Computed values

compound	space group	theory	V/N [Å^3/atom]	experimental value
Eu2PBr2	No. 164	r²SCAN+rVV10	30	-
LuIr3B	No. 221	r²SCAN	14	-
TiCuAl	No. 63	r²SCAN	14	-
RbI	I4/mmm	GGA-PBE	81	RbI (Fm-3m): volume 49.21 Å³/atom (diffraction)
SmPt2O4	I41/a	GGA-PBE	13	-
LiDyS2	No. 186	r²SCAN	21	-
Ce2Ti3Si4	No. 14	GGA-PBE	18	-
LuReO2N2	No. 63	GGA-PBE	16	-